{"compound": "L12 ScRh3", "method": "optB86b-vdW", "a-axis length [Å]": 3.896, "observed": "a = 3.909 Å (diffraction)"}
{"compound": "ammonium dihydrogen arsenate", "space_group": "I-42d", "method": "B3LYP", "a-axis length [Å]": 7.530, "c-axis length [Å]": 8.476, "observed": "a = 7.698, c = 7.719 Å"}
{"compound": "CeNiC2", "space_group": "Amm2", "method": "revTPSS", "a-axis length [Å]": 3.778, "b-axis lattice constant [Å]": 4.506, "c-axis length [Å]": 5.995, "observed": "a = 3.874, b = 4.546, c = 6.159 Å (orthorhombic Amm2, 293 K, single crystal XRD, on the paper's own axes)"}
{"compound": "cotunnite-type PbBr2", "space_group": "Pnma", "method": "vdW-DF2", "a-axis length [Å]": 8.369, "b-axis lattice constant [Å]": 4.905, "c-axis length [Å]": 10.125, "observed": "a = 8.059, b = 4.732, c = 9.54 Å (diffraction, on the paper's own axes)"}
{"compound": "cuprous chromite", "space_group": "R-3m", "method": "rVV10", "a-axis length [Å]": 2.982, "c-axis length [Å]": 17.424, "observed": "a = 2.973, c = 17.086 Å (delafossite 3R, ceramic, 300 K, hexagonal setting, powder XRD)"}
{"compound": "L12 PdCu3", "space_group": "Pm-3m", "method": "revTPSS", "a-axis length [Å]": 3.650, "observed": "a = 3.662 Å (α', ordered Cu3Au type)"}
{"compound": "cubic strontium chloride", "method": "SCAN", "a-axis length [Å]": 6.942, "observed": "a = 6.994 Å (cubic)"}
{"compound": "cubic perovskite KMnF3", "space_group": "Pm-3m", "method": "r2SCANh", "a-axis length [Å]": 4.172, "observed": "a = 4.182 Å (cubic perovskite, X-ray diffraction)"}
{"compound": "RbAuI3", "space_group": "C2/m", "method": "BEEF-vdW", "a-axis length [Å]": 13.507, "b-axis lattice constant [Å]": 8.108, "c-axis length [Å]": 9.359, "angle between the a and c axes [°]": 115.83, "observed": "a = 13.447, b = 7.873, c = 8.767 Å (single crystal, 200 K, single-crystal X-ray diffraction, on the paper's own axes)"}
{"compound": "calcite-type magnesium carbonate", "method": "LDA", "a-axis length [Å]": 4.598, "c-axis length [Å]": 14.593, "observed": "a = 4.634, c = 15.019 Å"}
{"compound": "SrIn2As2", "space_group": "P63/mmc", "method": "AM05", "a-axis length [Å]": 4.239, "c-axis length [Å]": 18.012, "observed": "a = 4.215, c = 18.067 Å (hexagonal)"}
{"compound": "aluminum hydride", "space_group": "R-3c", "method": "r²SCAN", "a-axis length [Å]": 4.432, "c-axis length [Å]": 11.757, "observed": "a = 4.449, c = 11.804 Å (powder)"}